| compound | symmetry | theory | remark | result | lab value |
|---|---|---|---|---|---|
| TiB | Pnma | PBEsol | - | N(E) within ~0.2 eV of E$_F$ 0.497 states/eV per atom | - |
| SrCd | R$\bar{3}$m | MACE-MPA-0 (machine-learned potential) | - | V/N 39.4 Å³ per atom | SrCd (Pm-3m): volume = 32.07 Å³/atom (diffraction) |
| PbSi$_7$C$_5$Ge$_3$ | Pm | PET-OMat-S (machine-learned potential) | doubtful: the cell isn't fully relaxed | V/N 15.1 Å³ per atom | - |
| YAgOSe | R3m | r2SCAN | - | calculated smallest direct gap 0.840 eV | - |